Calculated properties

[HSE06 hybrid DFT] Zr2TiSn (P4/mmm), Hf substituting for Zr, 1 in 16: D(E) averaged from about 0.4 eV below to about 0.4 eV above EF = 0.890 states/eV per atom
[r2SCAN meta-GGA] Mo (Im-3m): Poisson's ratio (Hill) = 0.303, polycrystalline P-wave velocity = 6.548 km/s, S-wave velocity of the polycrystalline material = 3.484 km/s, Debye temperature derived from elastic moduli = 463.4 K; vs experimental value: Poisson's ratio = 0.32 (isotropic), longitudinal speed of sound = 6475 m/s (293 K), transverse speed of sound = 3.35 km/s (polycrystal, 295 K), Debye temperature = 379 K (calorimetric)